rhombohedral InGaZnO4 (indium gallium zinc oxide) (space group R3m) (+1.5% uniaxial strain along [1-100], other dimensions held) was studied in HSE, where its calculated lowest direct band-gap energy E_dir equals 2.921 eV. Measurements on unstrained InGaZnO4 (R-3m) find a band gap of 3.5 eV (single crystal).
Within r²SCAN+D3(BJ), CsNbCl6 (space group R-3m) is found to have a formation enthalpy of -1.80 eV atom⁻¹.
Within HSE, Ge2S3Te (space group Pmn21) (on the lattice of Sn2S3Te) is found to have a calculated band gap Eg of 0.00 eV.
Within TASK, trigonal BaZnSbH (space group P3m1) is found to have a CBM effective mass of 0.17 mₑ.
Within DD-RSH-CAM, cubic Fr2ScInI6 (space group Fm-3m) (on the lattice of Fr2YInI6) is found to have a calculated lowest direct band-gap energy E_dir of 4.008 eV.
IrPdCuGa (space group F-43m) (-2% biaxial strain in the (001) plane) was studied in HSE, where its atomic volume equals 13.3 Å³ per atom.
double perovskite barium magnesium tungstate (space group Fm-3m) was studied in HSE, where its formation enthalpy equals -2.83 eV atom⁻¹.
Within r²SCAN, orthorhombic CsLi2Sb (space group Pmmn) (remark: doubtful) is found to have a hole conductivity effective mass (directional harmonic mean) of 0.404 mₑ.
δ-AuSn (-1% uniaxial strain along [0001]) was studied in r²SCAN (remark: without LO-TO splitting), where its highest phonon wavenumber at q = 0 (without LO–TO splitting) equals 167 cm^-1.
YScO2 (space group R-3m) (at 12 GPa) was studied in HSE, where its atomic volume equals 15.3 Å³ per atom.
hexagonal Ni2AgSn (space group P6_3/mmc) (on the lattice of Ni2InSn) was studied in GGA-PBEsol, where its intrinsic resistivity at 300 K equals 12.6 μΩ·cm.
Within GGA-PBEsol, hexagonal Zr6ZnP2 (space group P-62m) is found to have an atomic volume of 18.6 Å³ per atom.
monoclinic Hf2TiS5Se (space group Cm) (+1.5% uniaxial strain along [100]) was studied in HSE06+D3(BJ), where its minimum optical phonon frequency ω_min at the Γ point (imaginary modes negative) equals 52.81 cm^-1.
Within GGA-PBEsol, Eu2NiPdZn2Al4 (space group Amm2) is found to have an atomic volume of 18.5 Å³ per atom.
Rb2WOCl5 (space group I4mm) was studied in HSE (remark: without LO-TO splitting), where its highest phonon wavenumber at q = 0 (without LO–TO splitting) equals 1003 cm^-1.
trigonal RbPtO6Cl (space group P312) (+0.5% uniaxial strain along [0001]) was studied in SevenNet-0 (machine-learned potential), where its atomic volume equals 15.4 Å³ per atom.
Within r²SCAN, Zn2PN3 (space group Cmc21) (-2% biaxial strain in the (010) plane) is found to have a d_max from N to its first coordination shell of 1.700 angstrom and a strain perpendicular to the (010) plane of 1.560 %.
Within vdW-DF3-opt2, hexagonal Ta2Ga (space group P6_3/mmc) is found to have an atomic volume of 16.6 Å³ per atom.
FeSi-type RuSi (space group P213) (-3% biaxial strain in the (111) plane, other dimensions held) was studied in PBE0 (remark: doubtful), where its calculated band gap Eg equals 1.26 eV. Experiment gives unstrained RuSi (P213) a band gap of 0.31 eV (activated resistivity).
rhombohedral LuLaC2 (space group R-3m) was studied in vdW-DF-C09 (remark: doubtful), where its average Fermi velocity equals 2.951 10⁵ m/s.
Within PBEsol0, orthorhombic Cd3Zn2STe4 (space group Imm2) is found to have a calculated band gap Eg of 2.07 eV.
trigonal BaLuO6I (space group P312) (+3% biaxial strain in the (0001) plane) was studied in HSE, where its strain perpendicular to the (0001) plane equals -2.914 %.
tetragonal Ga2AlNP2 (space group I-4m2) (-2.4% biaxial strain in the (001) plane) was studied in r²SCAN, where its lattice constant a equals 3.561 angstrom, its c equals 15.71 angstrom, its crystallographic density Dx equals 4.041 g/cm^3, its mean nearest-neighbor separation equals 2.175 angstrom, its shortest N nearest-neighbour distance equals 2.052 angstrom and its d_max from N to its first coordination shell equals 2.052 angstrom.
orthorhombic Ta4GeSi7 (space group Pmm2) (on the lattice of W4GeSi7) was studied in HISS, where its near-Fermi-level density of states (DOS, window half-width ≈ 0.4 eV) equals 0.205 states/eV per atom.